First-principles data

Crystal, Symmetry, experimental value, Theory, Result
Zr₂GeO₆, C2, -, r²SCAN, volume per atom 11.0 Å³/atom
Ba2BiInS5, Cmc21, -, a fit to the RPA's screening (on r2SCAN's bands), screening parameter μ 1.24 Å⁻¹
LaBiCu₂S₄, Pm, -, "r2SCAN, of the electrons alone, at long wavelengths", index of refraction (n) 3.103; birefringence δ 0.287
NbO, Pm3̄m, "linear thermal expansion coefficient 4.8 10⁻⁶/K (295 to 1123 K, quoted in a table)", "PBEsol, quasi-harmonic to first order", average linear thermal expansion coefficient at 300 K (PBEsol) 5.2 10⁻⁶/K; PBEsol mean coefficient of linear thermal expansion (CLTE) between 300 and 1000 K 6.4 10⁻⁶/K; PBEsol Grüneisen parameter γ at 300 K 1.49
SrHf₂S₄, P2/m, -, r²SCAN, volume per atom 23.0 Å³/atom
Ca₃Bi₂Si₃O₁₂, Ia3̄d, -, r²SCAN, net magnetic moment μ 0.00 μB/atom
BaGe₂, P3̄m1, -, "phonons alone in PBEsol, at 300 K", electron mean free path λ (300 K) 15.9 nm
CsPdPb, P2₁/m, -, "phonons alone in r2SCAN, at 300 K", electronic mean free path ℓ at T = 300 K calculated with r²SCAN 8.1 nm